Calculated properties

crystal, symmetry, case, functional, remark, result, measured
C8H4Cl2N2, C2/c, -, r2SCAN+D3(BJ), -, volume 12.0 Å^3/atom, "volume 12.25 Å³/atom (120 K, diffraction)"
Ge3STe2, Cm, -, optB88-vdW, without LO-TO splitting, ω_max(Γ) 224 cm^-1, -
TaNbPd3, P4mm, lattice fixed to that of TaNbNi3, OFR2, -, calculated bandgap 0.00 eV, -
Ti2W2C3, R-3m, -, r²SCAN, -, volume 11.5 Å^3/atom, -
anhydrous phase B (Mg14Si5O24), -, +2% equibiaxial strain in (001), rigid-ion Morse (force field), -, "strain energy 7.147 meV atom⁻¹; average in-plane normal stress (+ tensile, − compressive) 5.509 GPa", -
Hf2ZrCo9, R-3m, -, PET-OMat-S (machine-learned potential), -, B_0 164 GPa, -
Ca2LiGe3Al4, P-4m2, -, r2SCAN+rVV10, -, volume 19.8 Å^3/atom, -
PbCa2CuSi2O8, P-3m1, -, revTPSS, -, net spin moment 0.07 μB/atom, -
PbRuO3, P21/m, -, r²SCAN, -, Debye temperature Θ_D from the average sound velocity 291.8 K, -
cubic perovskite CaCrO3, -, -, r2SCAN+rVV10, not the ground state, calculated bandgap 0.00 eV, -
NbCoGe, Pnma, +2.25% uniaxial strain along [001], PET-MAD-S 1.6 (machine-learned potential), -, volume 14.1 Å^3/atom, -
Sc3CoGa3Ge2, P-62m, -, MACE-MPA-0 (machine-learned potential), -, E_form -0.68 eV per atom, -
Zn3MgO, Pm-3m, -, r2SCAN+rVV10, -, density of states N(E) averaged over approximately E_F ± 0.2 eV 0.298 states/eV per atom, -
SrPdAl3, I4mm, -, PBEsol, -, B_0 74 GPa, -
Zr2CoZn, P4/mmm, -, LDA, not the ground state; doubtful, density of states N(E) averaged over approximately E_F ± 0.2 eV 0.811 states/eV per atom; mean Fermi speed 3.009 10⁵ m/s, -
Co5Si6, Immm, -, r²SCAN, -, density of states N(E) averaged over approximately E_F ± 0.4 eV 0.207 states/eV per atom; spin polarization near E_F 20.29 %; Hill-averaged shear modulus G_H 87.53 GPa; modulus of elasticity (Hill average) 231.8 GPa; largest on-site spin moment 0.995 μB; VRH Poisson's ratio 0.325, -
dititanium trisulfide, R-3c, lattice fixed to that of V2S3, PBEsol, -, calculated bandgap 0.00 eV, -
zirconium disilicide, Cmcm, pressurized to 15 GPa, rSCAN, -, calculated bandgap 0.00 eV, "ZrSi2 (Cmcm) at ambient pressure: band gap 0 eV (metallic, no gap)"
Nb2WMo4, Fmm2, "uniaxially strained by +3.6% along [010], zero transverse strain", PET-OMAD-S (machine-learned potential), -, strain energy 19.74 meV atom⁻¹; uniaxial stress (tension positive) 10.75 GPa, -
Zr3TaSi2, P-3m1, -, r²SCAN, -, volume 18.3 Å^3/atom, -
Ca2Pd2Sn3Ge, Cm, -, PBEsol, -, E_form -0.70 eV per atom, -
Pb3MgSe4, R-3m, +0.75% [1-100] uniaxial strain, r²SCAN, -, volume 27.3 Å^3/atom, -
Cd2Ga2O5, R3m, applied [0001]–[11-20] shear of +1.8%, r²SCAN, -, strain energy 0.277 meV atom⁻¹; σ_shear 0.344 GPa, -
Ti2CrZn, P4/mmm, -, MACE-MPA-0 (machine-learned potential), -, c44 35.80 GPa; VRH Poisson's ratio 0.351; polycrystalline longitudinal elastic wave velocity v_l 5.199 km s⁻¹; polycrystalline transverse sound velocity 2.493 km s⁻¹; Debye temperature Θ_D from the average sound velocity 340.6 K, -
Ca2HfTi3Ir4, C222, -, r²SCAN, -, density of states N(E) averaged over approximately E_F ± 0.2 eV 0.743 states/eV per atom, -
PbInAlF6, P312, -, vdW-DF-C09, without LO-TO splitting, ω_max(Γ) 539 cm^-1, -
LaPd4Al3, C2/m, -1% biaxial strain in the (0001) plane, r²SCAN, -, "density of states N(E) averaged over approximately E_F ± 0.2 eV 0.448 states/eV per atom; strain energy 2.361 meV atom⁻¹; average in-plane normal stress (+ tensile, − compressive) -2.173 GPa", -
Cd2Zn3SeSTe3, Cm, ordered Cm structure with 67% unlike-atom pairs, PBEsol, -, volume 27.3 Å^3/atom, -
CuAlBr4, I-4, -, LAK, doubtful: it includes the strain energy of another functional's geometry, E_form -1.18 eV per atom, -
Ba4Mg3Zn, P4/mmm, +2.4% equibiaxial strain in (001), PET-MAD-S 1.6 (machine-learned potential), -, "strain energy 3.977 meV atom⁻¹; average in-plane normal stress (+ tensile, − compressive) 0.670 GPa", -
strontium titanium trioxide, R3m, -, PBEsol, -, calculated smallest valence-to-conduction band gap at the same k-point 2.312 eV, "SrTiO3 (cubic perovskite, Pm-3m): smallest direct gap 3.75 eV"
AuAg4In, Cmmm, -, r²SCAN, -, calculated bandgap 0.00 eV, -